Q: What does PBE+D3(BJ) give for Sb4Se3Te3 [C2/m] (at 1.5 GPa)?
A: The lattice parameter along the a axis is 19.54 Å, the b lattice parameter is 4.121 Å, the cell parameter along the c axis is 7.068 Å, the volumetric mass density is 6.497 g cm⁻³, the mean nearest-neighbor separation is 2.868 Å and the shortest Te–neighbor distance in the first coordination shell is 2.952 Å.

Task: estimate the GGA-PBEsol result for Ge2SiC [P-4m2] (+1% biaxial strain in the (001) plane).
Answer: lattice parameter along the a axis 3.600 Å, cell parameter along the c axis 5.126 Å, volumetric mass density 4.633 g cm⁻³, mean nearest-neighbor separation 2.156 Å, shortest Si–neighbor distance in the first coordination shell 2.335 Å and first-shell Si bond distance (max.) 2.335 Å

Task: estimate the r²SCAN result for Ta3AlC2 [P63/mmc] (-1.5% uniaxial strain along [0001]).
Answer: lattice parameter along the a axis 3.101 Å, cell parameter along the c axis 18.92 Å, volumetric mass density 12.52 g cm⁻³, mean nearest-neighbor separation 2.296 Å, shortest Al–neighbor distance in the first coordination shell 2.819 Å and first-shell Al bond distance (max.) 3.101 Å
Experiment gives unstrained Ta3AlC2 (MAX phase, P63/mmc) a = 3.09, c = 19.15 Å. Experiment gives unstrained Ta3AlC2 (P63/mmc) a density of 12.2 g/cm³ (theoretical density from lattice parameters).

Task: estimate the GGA-PBE result for Sc4YAl2N7 [R3m] (at 4 GPa).
Answer: lattice parameter along the a axis 3.141 Å, cell parameter along the c axis 53.55 Å, volumetric mass density 4.582 g cm⁻³, mean nearest-neighbor separation 2.196 Å, shortest Al–neighbor distance in the first coordination shell 2.130 Å and first-shell Al bond distance (max.) 2.133 Å

Q: What does GGA-PBEsol give for BaFCl [#129] (+0.75% (001) biaxial strain)?
A: The lattice parameter along the a axis is 4.373 Å, the cell parameter along the c axis is 7.097 Å, the volumetric mass density is 4.692 g cm⁻³, the mean nearest-neighbor separation is 2.802 Å, the shortest Ba–neighbor distance in the first coordination shell is 2.626 Å and the first-shell Ba bond distance (max.) is 2.626 Å.
Experimentally, unstrained BaFCl (tetragonal, P4/nmm) has a density of 4.51 g/cm³ (291 K). Experimentally, unstrained BaFCl (E01 type, P4/nmm) has a = 4.38, c = 7.23 Å (X-ray diffraction).

Task: estimate the r2SCAN+D3(BJ) result for silver nitrite [#44] (under uniaxial strain of +1.2% in the [100] direction).
Answer: lattice parameter along the a axis 3.241 Å, b lattice parameter 6.322 Å, cell parameter along the c axis 5.121 Å, volumetric mass density 4.871 g cm⁻³, mean nearest-neighbor separation 1.503 Å and mean transverse normal strain -0.274 %
Experiment gives AgNO2 (Imm2) a = 3.528, b = 6.172, c = 5.181 Å (diffraction, on the paper's own axes). Experiment gives unstrained AgNO2 (Imm2) a density of 4.453 g/cm³.

Q: What does GGA-PBEsol give for Nb4AlTe8 [F-43m]?
A: The lattice parameter along the a axis is 11.06 Å, the volumetric mass density is 6.959 g cm⁻³, the mean nearest-neighbor separation is 2.674 Å, the shortest Te–neighbor distance in the first coordination shell is 2.626 Å and the first-shell Te bond distance (max.) is 2.965 Å.

Q: What does GGA-PBE give for Zn5Ge [#155] (+2.25% (0001) biaxial strain)?
A: The lattice parameter along the a axis is 4.593 Å, the cell parameter along the c axis is 16.66 Å, the volumetric mass density is 6.540 g cm⁻³, the mean nearest-neighbor separation is 2.659 Å, the shortest Ge–neighbor distance in the first coordination shell is 2.700 Å and the first-shell Ge bond distance (max.) is 2.700 Å.

Q: What does PBE+U give for V2Cu4O7 [#20]?
A: The lattice parameter along the a axis is 4.896 Å, the b lattice parameter is 9.875 Å and the cell parameter along the c axis is 15.25 Å.

Q: What does GGA-PBEsol give for bridgmanite (magnesium metasilicate) (under uniaxial strain of -0.75% in the [100] direction)?
A: The lattice parameter along the a axis is 4.907 Å, the b lattice parameter is 6.931 Å, the cell parameter along the c axis is 4.796 Å, the volumetric mass density is 4.088 g cm⁻³, the mean nearest-neighbor separation is 1.835 Å and the shortest Si–neighbor distance in the first coordination shell is 1.781 Å.
Experimentally, MgSiO3 (Pnma) has a = 4.929, b = 6.897, c = 4.775 Å (diffraction, on the paper's own axes). Experimentally, MgSiO3 (orthorhombic perovskite, Pnma) has a density of 4.11 g/cm³ (synthesized at high pressure).

Task: estimate the GGA-PBEsol result for SnTiBa2O6 [#123].
Answer: lattice parameter along the a axis 4.067 Å, cell parameter along the c axis 8.097 Å, volumetric mass density 6.659 g cm⁻³, mean nearest-neighbor separation 2.166 Å, shortest Ti–neighbor distance in the first coordination shell 1.947 Å and first-shell Ti bond distance (max.) 2.034 Å

Task: estimate the GGA-PBE result for Bi7Sb [#160].
Answer: lattice parameter along the a axis 9.116 Å, cell parameter along the c axis 12.14 Å, volumetric mass density 9.032 g cm⁻³, mean nearest-neighbor separation 3.063 Å, shortest Bi–neighbor distance in the first coordination shell 3.028 Å and first-shell Bi bond distance (max.) 3.102 Å

Q: What does GGA-PBE give for Sn2NiCu3Ag2 [#6] (-3% (100) biaxial strain)?
A: The lattice parameter along the a axis is 5.113 Å, the b lattice parameter is 4.332 Å, the cell parameter along the c axis is 5.706 Å, the volumetric mass density is 9.234 g cm⁻³, the mean nearest-neighbor separation is 2.669 Å and the shortest Sn–neighbor distance in the first coordination shell is 2.693 Å.

Q: What does r²SCAN give for Hf6CN3 [#6] (+1.5% (100) biaxial strain)?
A: The lattice parameter along the a axis is 5.546 Å, the b lattice parameter is 3.270 Å, the cell parameter along the c axis is 8.119 Å, the volumetric mass density is 13.06 g cm⁻³, the mean nearest-neighbor separation is 2.259 Å and the shortest Hf–neighbor distance in the first coordination shell is 2.252 Å.

Q: What does GGA-PBE give for CuRb3O2 [#167]?
A: The lattice parameter along the a axis is 8.228 Å, the cell parameter along the c axis is 15.06 Å, the volumetric mass density is 3.972 g cm⁻³, the mean nearest-neighbor separation is 2.367 Å, the shortest Cu–neighbor distance in the first coordination shell is 1.820 Å and the first-shell Cu bond distance (max.) is 1.820 Å.

Q: What does GGA-PBEsol give for HfZr2TiO8 [Pm]?
A: The lattice parameter along the a axis is 6.350 Å, the b lattice parameter is 3.943 Å, the cell parameter along the c axis is 9.461 Å, the volumetric mass density is 3.763 g cm⁻³, the mean nearest-neighbor separation is 1.930 Å and the lattice parameter β (conventional cell) is 90.00 °.

Task: estimate the GGA-PBEsol result for PbSr [#63] (under uniaxial strain of -1% in the [100] direction).
Answer: lattice parameter along the a axis 4.988 Å, b lattice parameter 12.21 Å, cell parameter along the c axis 4.627 Å, volumetric mass density 6.948 g cm⁻³, mean nearest-neighbor separation 3.267 Å and shortest Sr–neighbor distance in the first coordination shell 3.438 Å
As measured, PbSr (Cmcm) has a = 5.018, b = 12.23, c = 4.648 Å (on the paper's own axes).

Q: What does rVV10 give for stannous oxide [#31] (under 1 GPa pressure)?
A: The lattice parameter along the a axis is 3.399 Å, the b lattice parameter is 5.811 Å, the cell parameter along the c axis is 3.805 Å, the volumetric mass density is 5.953 g cm⁻³, the mean nearest-neighbor separation is 2.167 Å and the shortest Sn–neighbor distance in the first coordination shell is 2.167 Å.
When SnO (tP4, P4/nmm) at ambient pressure is measured, the density is 6.45 g/cm³.

Q: What does GGA-PBEsol give for Sr2TiMnO6 [P4/mmm] (remark: not the ground state)?
A: The lattice parameter along the a axis is 3.852 Å, the cell parameter along the c axis is 7.642 Å, the volumetric mass density is 5.478 g cm⁻³, the mean nearest-neighbor separation is 2.058 Å, the shortest Ti–neighbor distance in the first coordination shell is 1.926 Å and the first-shell Ti bond distance (max.) is 1.956 Å.

Task: estimate the GGA-PBEsol result for Al8Cu3Co3Rh2 [#25].
Answer: lattice parameter along the a axis 2.903 Å, b lattice parameter 5.838 Å, cell parameter along the c axis 11.65 Å, volumetric mass density 6.633 g cm⁻³, mean nearest-neighbor separation 2.492 Å and shortest Co–neighbor distance in the first coordination shell 2.451 Å

Task: estimate the PBE+U result for CrNd2SbO6 [#107].
Answer: lattice parameter along the a axis 5.329 Å and cell parameter along the c axis 10.60 Å

Task: estimate the PBE+D3(BJ) result for ordered W0.5Mo0.5S2 [#164].
Answer: lattice parameter along the a axis 3.151 Å, cell parameter along the c axis 24.20 Å, volumetric mass density 6.513 g cm⁻³, mean nearest-neighbor separation 2.403 Å, shortest S–neighbor distance in the first coordination shell 2.399 Å and first-shell S bond distance (max.) 2.407 Å

Task: estimate the GGA-PBE result for Ru3Mo2 [#166].
Answer: lattice parameter along the a axis 2.746 Å, cell parameter along the c axis 33.66 Å, volumetric mass density 11.22 g cm⁻³, mean nearest-neighbor separation 2.738 Å, shortest Ru–neighbor distance in the first coordination shell 2.729 Å and first-shell Ru bond distance (max.) 2.761 Å

Task: estimate the GGA-PBEsol result for silicon [#12] (under uniaxial strain of +1.2% in the [100] direction).
Answer: lattice parameter along the a axis 13.96 Å, b lattice parameter 3.839 Å, cell parameter along the c axis 6.304 Å, volumetric mass density 2.224 g cm⁻³, mean nearest-neighbor separation 2.339 Å and shortest Si–neighbor distance in the first coordination shell 2.314 Å
As measured, unstrained Si (phase not stated) has a density of 2.33 g/cm³ (p+ diffused layer).